DFT results

Crystal	Space group	System	experiment	Functional	Computed E_gap [eV]
BiSrSbO6	#149	-	-	HSE06	3.47
Ba2CdTeO6	I4/m	-	band gap = 3.3 eV (powder, diffuse reflectance)	HSE06	3.02
Mo2AlGe2	P4/mbm	-	-	r2SCAN	0.00
Y2Ba3O5Cl2	#139	-	-	HSE06	5.19
Be3Nb	#166	-	-	r²SCAN+rVV10	0.00
HfCa2O4	#55	-	-	HSE06	5.47
Sr3Au2	R-3	-	-	r²SCAN+rVV10	0.00
Ba2InAlO5	P-6m2	-	-	HSE06	3.76
V7TiMnAg7O8F32	#1	-	-	r2SCAN	0.94
ordered MgTe0.5S0.5	#62	-	-	r2SCAN	2.39
HfAu2CaO4	#10	-	-	HSE06	3.07
Sr2ZnGe2OSe6	P-421m	-	-	HSE06	2.46
Cd2Hg2Te3Se	#25	-	-	HSE06	0.59
Rb4Sr2ZrNbO7N	Pc	-	-	r²SCAN+rVV10	3.62
TiHgTeO6	#33	-	-	r2SCAN	2.35
perovskite SnCaO3	-	-	band gap = 4.4 eV (orthorhombic perovskite)	HSE06	4.19
MgBaO2	#152	-	-	r²SCAN+rVV10	3.72
Al5LiO2N4	#26	-	-	HSE06	5.48
MnCa6O8	#225	-	-	HSE06	3.89
InGaSb2	I-42d	start: HSE06	Ga0.5In0.5Sb (alloy, F-43m): band gap = 0.34 eV	GW (G0W0 from HSE06)	0.51
Sn3Al2PbAg2S8	#4	-	-	HSE06	2.41
Ir2ZnB2	I4/mmm	-	-	r2SCAN	0.00
ThCaN2	#166	-	-	HSE06	2.24
Al3ScSiC4	#156	-	-	r2SCAN	0.95
alpha-AlO2H	-	-	-	HSE06	7.63
La15MoO16Se4S8	Pmm2	-	-	r²SCANh	1.88
InGeO3	#162	-	-	HSE06	2.72
BeCuP	#216	-	-	HSEsol	1.37
Cu3NiCa6Li2As6	#189	-	-	BEEF-vdW	0.00
AlBi3O6	#9	-	-	r²SCANh	3.98
zinc-blende MgSe	F-43m	-	band gap = 4.05 eV (zinc blende, 300 K)	HSE06	3.67
Ag2TeO3	#14	-	-	r2SCAN	2.03